Computed values

SiSe₂ in I4̄2d, under 1.5 GPa pressure
functional: HSE
atomic volume: 25.0 Å³/atom
expt.: SiSe2 (Ibam) at ambient pressure: volume = 28.28 Å³/atom (diffraction)

KBrF₂ in P6₃/mmc
functional: GW (G0W0 from r²SCAN)
calculated energy band gap: 7.04 eV